First-principles data

Cu3Sc2InO6 [C2/m] by PBEsol (remark: doubtful: it relaxed to a cell whose proportions differ from the given one's by over 8%) => atomic volume 13.0 Å^3/atom
orthorhombic Pb2Sn2SSe2Te [Pmm2, #25] by HSE06 => atomic volume 29.9 Å^3/atom
tetragonal ZnIrBa2N [P4/mmm, #123] by r2SCAN => atomic volume 25.4 Å^3/atom
monoclinic Nb2Ba2O7 [C2/m, #12], at 16 GPa by AM05 => atomic volume 13.4 Å^3/atom
tetragonal MgFr2H4 [I4/mmm, #139] by PBEsol => atomic volume 19.5 Å^3/atom
monoclinic BiSbSTe2 [Cm, #8], +2% uniaxial strain along [010] by PET-OMAD-S+D3(BJ) (machine-learned potential) => atomic volume 28.1 Å^3/atom
orthorhombic TiHfSi2 [Pmn21, #31] by PET-MAD-S 1.6 (machine-learned potential) => atomic volume 15.9 Å^3/atom
cubic AuCo4Ti [F-43m, #216] by EAM (force field) => atomic volume 13.2 Å^3/atom
t-Se, +0.8% biaxial strain in the (11-20) plane by PBEsol+D3 (remark: doubtful: it relaxed to a cell whose proportions differ from the given one's by over 8%) => atomic volume 23.2 Å^3/atom; vs expt.: unstrained Se (P3221): volume 27.10 Å³/atom (diffraction)
tetragonal Hg4BeS5 [I-4, #82] by HSE06 => atomic volume 23.0 Å^3/atom
tetragonal InO [I4/mmm, #139] by PBEsol => atomic volume 18.0 Å^3/atom
tetragonal Tl4GeBi2S [I-42m, #121] by HSE06 => atomic volume 35.5 Å^3/atom